First-principles data

As measured, LiBr (Fm-3m) has a highest zone-centre phonon of 170 cm⁻¹ (film, far-infrared transmission). HSE06 predicts that LiBr (P6_3/mmc) has a highest vibration at Γ, without the longitudinal shift, in HSE06 of 392 cm⁻¹, a strength of the strongest infrared line in HSE06 of 465 km/mol per formula unit, a strength per volume of all the infrared lines in HSE06 of 17.11 km/mol per Å³, a share of the strongest infrared line in the strength of all, in HSE06 of 66 % and a frequency of the strongest infrared line in HSE06 of 171 cm⁻¹.
r2SCAN gives C15 Fe2Ti (Fd-3m) a density of 6.67 g/cm³, an energy above competing phases of -70 meV/atom, a cohesive energy of 4.89 eV/atom and a states at Fermi level of 0.70 per eV per atom.
r2SCAN predicts that WNb2La2SrO12 (C2/c) has a free path beyond which half of the heat is carried at 600 K by the Boltzmann equation in r2SCAN of 4.3 nm, a mean lattice thermal conductivity with one isotope of each element at 600 K by the Boltzmann equation in r2SCAN of 1.54 W/(m K) and a share of the heat-carrying phonons' scattering that is by four-phonon collisions at 600 K by the Boltzmann equation in r2SCAN of 17.1 %.
r2SCAN gives Ga7Fe16Hf6 (I4/mmm) a volume of 14.4 Å³ per atom.